DFT results

In7N3Sb2As2 (space group No. 1)
functional: DFT (r2SCAN)
cell parameter a: 6.976 angstrom
unit-cell parameter b: 6.991 angstrom
c: 7.013 angstrom
crystal density: 6.302 g/cc
avg. NN distance r_NN: 2.372 angstrom
minimum first-shell distance around In: 2.208 angstrom

NaP3O8 (space group No. 12)
functional: DFT (PBEsol)
mean atomic volume: 11.3 Å³ per atom

monosilane (SiH4) (space group No. 15)
functional: SCAN
median energy of optical excitations: 9.103 eV

chromium gallium carbide MAX phase, -3% biaxial strain in the (0001) plane
functional: DFT (LDA)
DOS near E_F (about ±0.2 eV): 0.741 states/eV per atom

InAl3Sb2As2 (space group No. 160)
functional: vdW-DF2
ΔH_f: -0.38 eV per atom

Mn5ZnGa4 (space group No. 123), +2.4% biaxial strain in the (001) plane, other dimensions held
functional: DFT (r2SCAN)
magnetic moment per atom: 1.46 μ_B/atom

cobalt diselenide (CoSe2) (space group No. 12), at 9 GPa
functional: DFT (r2SCAN)
mean atomic volume: 15.9 Å³ per atom
experiment: CoSe2 (Pa-3) at ambient pressure: volume = 16.76 Å³/atom (diffraction)

ZnSnBi2 (space group No. 59), +1% uniaxial strain along [001]
functional: DFT (r2SCAN)
maximum first-shell bond length around zinc: 3.391 angstrom
⟨ε_⊥⟩: -0.409 %

ZrS5 (space group No. 63)
functional: MACE-MPA-0+D3(BJ) (machine-learned potential)
remark: without LO-TO splitting
ω_max(Γ): 518 cm⁻¹

rhombohedral BFO (space group No. 161), -1% biaxial strain in the (11-20) plane
functional: hybrid DFT (HSE06)
m_e*: 1.88 m₀

KP6 (space group No. 221)
functional: DFT (PBEsol)
ΔH_f: 0.45 eV per atom

HfSe3 (space group Cmcm)
functional: HSE06+D3
calculated E_g^dir: 1.232 eV